Simulation summary

compound	symmetry	case	functional	remark	result	measured
MnAuRb₂Cl₆	P3̄m1	-	DFT (PBEsol)	-	mean density of states in a window of roughly ±0.2 eV centred on EF 0.492 states/eV per atom; electron spin polarization in an energy window around EF 68.76 %; maximum local spin moment 3.965 Bohr magnetons	-
Nb₂ZrHfO₈	Pm	-	SevenNet-l3i5 (machine-learned potential)	doubtful: it relaxed to a cell whose proportions differ from the given one's by over 8%; without LO-TO splitting	highest-frequency Γ mode without LO–TO splitting 616 cm^-1	-
TaHfSi₂O₈	C2/m	-	PBE+D3(BJ)	doubtful	unit-cell parameter a 14.68 Å	-
ReW	Cmmm	-	r2SCAN meta-GGA	-	mean density of states in a window of roughly ±0.2 eV centred on EF 0.749 states/eV per atom; average Fermi velocity 7.429 10⁵ m/s	-
Zr₂PbBaO₆	I4mm	-	DFT (PBEsol)	-	E_f -2.98 eV/atom	-
ordered Pb₃P₀.₅As₁.₅	R3̄m	biaxially strained by +1.5% in the (0001) plane	rev-vdW-DF2	-	average volume per atom 34.8 Å^3/atom	-
TiSSe	-	two-dimensional (2D) nanosheet, ε_biax = +1% in plane	DFT (PBEsol)	-	mean density of states in a window of roughly ±0.2 eV centred on EF 0.243 states/eV per atom; strain energy 0.679 meV/atom; average in-plane stress (tensile positive) 0.752 N/m	-
zinc-blende BeS	F-43m	-	r2SCAN+D4	-	theoretical direct gap Eg,dir 6.241 eV	-
Cd₃Ca₂As₃	P4mm	-	r2SCAN meta-GGA	-	E_f -0.48 eV/atom	-
ordered Al₀.₂₅Ga₀.₇₅Sb	P4̄3m	-	PET-MAD-S 1.6 (machine-learned potential)	-	average volume per atom 29.1 Å^3/atom	-
WHfC	P3m1	-	vdW-DF2	-	ΘD (elastic) 375.8 K	-
EuGe2-type CaSi₂	P3̄m1	-	PET-OMat-S (machine-learned potential)	-	E_f -0.36 eV/atom	CaSi2 (R-3m): formation enthalpy -113 kJ/mol (give or take 0.017, at 298 K, from vapour pressures by Knudsen effusion)
NbScSr₂O₆	I4/m	-	DFT (PBE)	doubtful	electron band mass 0.78 m_0	-
rock-salt GeC	Fm-3m	-	GFN1-xTB (tight binding)	-	average volume per atom 10.6 Å^3/atom	-
Pb₃La₅	P6₃/mcm	-	PET-OMAD-S (machine-learned potential)	doubtful: it relaxed to a cell whose proportions differ from the given one's by over 8%	average volume per atom 33.2 Å^3/atom	-
MoTaN₂	Pmm2	-	MACE-MPA-0 (machine-learned potential)	-	average volume per atom 10.5 Å^3/atom	-
ordered Al₀.₅Ga₀.₅N	P3m1	biaxially strained by -3% in the (112̄0) plane	BLYP	-	average volume per atom 11.1 Å^3/atom	-
MoTaS₃Se	P3m1	-	rev-vdW-DF2	-	average volume per atom 19.4 Å^3/atom	-
HgZnMgTe₃	C222₁	-	PET-MAD-S 1.6 (machine-learned potential)	-	VRH shear modulus G 16.12 GPa; isotropic Young's modulus in the Voigt–Reuss–Hill (VRH) scheme 42.72 GPa; highest zone-center phonon frequency of the computed cell 274.5 cm^-1; total energy with respect to the Imm2-ordered phase 0.629 meV/atom	-
Cs₂S₃	Cmc2₁	-	HSE06@PBE	-	theoretical band gap 2.41 eV	-
ZrTaGe2	P4/mmm	-	r2SCAN meta-GGA	-	average volume per atom 19.0 Å^3/atom	-
AlGaSc₂O₆	R3	-	DFT (PBEsol)	-	static dielectric constant κ 17.3	-
GaSc₃C	Pm3̄m	-	DFT (PBE)	-	E_f -0.71 eV/atom	-
MnCoPdFe	P4mm	-	DFT (PBE)	-	average volume per atom 13.1 Å^3/atom	-
half-Heusler PtTiGe	-	-	rSCAN	-	E_f -0.96 eV/atom	-
MoTaSe₃Te	P3m1	-0.5% axial strain in the [11̄00] direction	rev-vdW-DF2	-	mean lateral strain ε_lat 0.106 %	-
AlGaAsSb	R3m	+2.4% biaxial strain parallel to (0001), zero out-of-plane strain	DFT (PBEsol)	-	lowest q = 0 optical phonon frequency ν_opt (minus sign if imaginary) 51.66 cm^-1	-
Cd₃Pb₂S₄Se	Imm2	biaxially strained by +1.5% in the (001) plane	DFT (PBEsol)	-	unit-cell parameter a 4.305 Å; cell parameter along the b axis 4.360 Å; unit-cell parameter c 31.18 Å; density 5.440 g/cm³; mean NN distance 2.638 Å; shortest Pb–neighbor distance in the first coordination shell 2.815 Å	-
Sc₂ZnS₂Se₂	Cmm2	-	r2SCAN meta-GGA	doubtful: it includes the strain energy of another functional's geometry	E_f -1.50 eV/atom	-
SnHgSTe	P4/mmm	-	DFT (PBE)	-	mean density of states in a window of roughly ±0.2 eV centred on EF 0.386 states/eV per atom; average Fermi velocity 6.533 10⁵ m/s	-
HfCl₄	P2/c	-	SevenNet-l3i5+D3(BJ) (machine-learned potential)	-	E_f -1.96 eV/atom	formation enthalpy -237 kcal/mol (298 K)
AlBSb₂	-	two-dimensional (2D) nanosheet	PBE+D3	-	mean 2D Young's modulus 56.23 N/m	-